Calculated properties

[DFT-HSE06] SnOHF [P212121]: calculated least direct gap = 3.90 eV, calculated band gap with spin-orbit coupling = 3.44 eV
[DFT-HSE06] AlSbO3 [R-3]: calculated least direct gap = 4.70 eV, calculated band gap with spin-orbit coupling = 3.90 eV
[DFT-HSE06] SrAl4SnO14B4 [P-1]: calculated least direct gap = 5.47 eV
[DFT-HSE06] CoCa3NaO6 [C2]: calculated least direct gap = 1.78 eV
[DFT-HSE06] ZnSc2Se4 [Pnma]: calculated least direct gap = 2.08 eV, calculated band gap with spin-orbit coupling = 1.93 eV; vs expt.: ZnSc2Se4 (Fd-3m): band gap 1.35 eV (powder, diffuse reflectance)
[DFT-HSE06] calcium metaphosphate (CaP2O6) [C2/c]: calculated least direct gap = 7.76 eV
[DFT-HSE06] aluminium fluoride (AlF3) [R-3]: calculated least direct gap = 9.87 eV; vs expt.: AlF3 (R-3c): band gap 11.0 eV (approximate value)
[DFT-HSE06] strontium bromide (SrBr2) [P-3m1]: calculated least direct gap = 5.51 eV, calculated band gap with spin-orbit coupling = 5.42 eV
[DFT-HSE06] WTi2O7 [P21/m]: calculated least direct gap = 3.59 eV, calculated band gap with spin-orbit coupling = 2.96 eV
[DFT-HSE06] zinc hexafluorostannate (ZnSnF6) [R-3]: calculated least direct gap = 6.36 eV
[DFT-HSE06] RhSnCl5 [P21]: calculated least direct gap = 3.25 eV
[DFT-HSE06] Zn4MgO5 [I-4]: calculated least direct gap = 2.93 eV; vs expt.: Zn0.8Mg0.2O (alloy, Fm-3m): smallest direct gap 4.73 eV (film, abstract says band gap)
[HSE06+D3] WLiCsS4 [I-4]: calculated least direct gap = 2.96 eV, calculated band gap with spin-orbit coupling = 2.79 eV, density = 4.01 g/cm³, energy above competing phases = 99 meV/atom
[DFT-HSE06] V4MgO8 [Imm2]: calculated least direct gap = 2.31 eV, density = 4.07 g/cm³, energy above competing phases = 84 meV/atom
[DFT-HSE06] Sr3Te2Br2 [R-3m]: calculated least direct gap = 3.84 eV
[DFT-HSE06] LaScB2O6 [P21/m]: calculated least direct gap = 6.00 eV
[DFT-HSE06] Pr4Sr3O9 [C2/m] (remark: 4f levels left out): calculated least direct gap = 4.18 eV
[DFT-HSE06] TmAgSe2 [P212121] (remark: 4f levels left out): calculated least direct gap = 2.05 eV
[DFT-HSE06] Mo6Na2Se3S3 [P-3]: calculated least direct gap = 0.40 eV
[DFT-HSE06] BeZnS2 [Pmn21]: calculated least direct gap = 4.50 eV
[DFT-HSE06] Ba3WO6 [Cc]: calculated least direct gap = 4.21 eV
[DFT-HSE06] Sn2Cd2Sb3As [C2]: calculated least direct gap = 0.16 eV, calculated band gap with spin-orbit coupling = 0.00 eV
[DFT-HSE06] pyrochlore Mn2Y2O7: calculated least direct gap = 2.71 eV
[DFT-HSE06] In14Mg9GeS32 [Cmm2]: calculated least direct gap = 2.22 eV, calculated band gap with spin-orbit coupling = 2.21 eV